First-principles data

- calcite-type CoCO3: r2SCAN+D4 unit-cell edge length a 4.647 Å, c-axis length 14.727 Å; vs observed: a = 4.659, c = 14.957 Å (G0_1)
- Cs3As in P63cm: r2SCAN+rVV10 unit-cell edge length a 10.652 Å, c-axis length 11.097 Å; vs observed: a = 10.783, c = 11.147 Å (293 K, diffraction)
- chalcopyrite AgInS2 in I-42d: DFT-HSE06 unit-cell edge length a 5.908 Å, c-axis length 11.376 Å; vs observed: a = 5.82, c = 11.17 Å (chalcopyrite, 298 K)
- V5Si3 in I4/mcm: optB88-vdW unit-cell edge length a 9.399 Å, c-axis length 4.729 Å; vs observed: a = 9.428, c = 4.756 Å (tetragonal, W5Si3 type, high-temperature phase)
- gamma-Si3N4 in Fd-3m: AM05 unit-cell edge length a 7.742 Å; vs observed: a = 7.732 Å (cubic spinel (c-Si3N4), 0 K, synchrotron x-ray powder diffraction)
- Be2(BO3)(OH) in Pbca: DFT-r2SCAN unit-cell edge length a 4.426 Å, b-axis lattice constant 9.762 Å, c-axis length 12.139 Å; vs observed: a = 4.43, b = 9.776, c = 12.194 Å (diffraction, on the paper's own axes)
- chalcopyrite LiGaTe2: BEEF-vdW unit-cell edge length a 6.415 Å, c-axis length 12.130 Å; vs observed: a = 6.338, c = 11.701 Å (chalcopyrite, 300 K, powder XRD)
- Nd4InSbS9 in P43212: r2SCANh unit-cell edge length a 10.207 Å, c-axis length 27.997 Å; vs observed: a = 10.072, c = 27.829 Å (293 K, diffraction)